4H-SiC [P63mc] by DFT (LDA) => average volume per atom 10.1 Å^3/atom; vs measured: SiC (R3m): volume = 10.35 Å³/atom (diffraction)
Zr3HfSe8 [P-4m2] by HSE06@PBE (remark: doubtful: the step to a band edge, which was taken from another method's bands, may not hold here) => calculated minimum vertical band gap 1.225 eV
TaNbN2 [Cm] by PET-OMat-S (machine-learned potential) => energy difference ΔE with respect to the Imm2 arrangement having 58% dissimilar-atom pairs 0.109 meV per atom
sodium selenate [Fddd] by PBE+D3(BJ) => calculated minimum vertical band gap 2.948 eV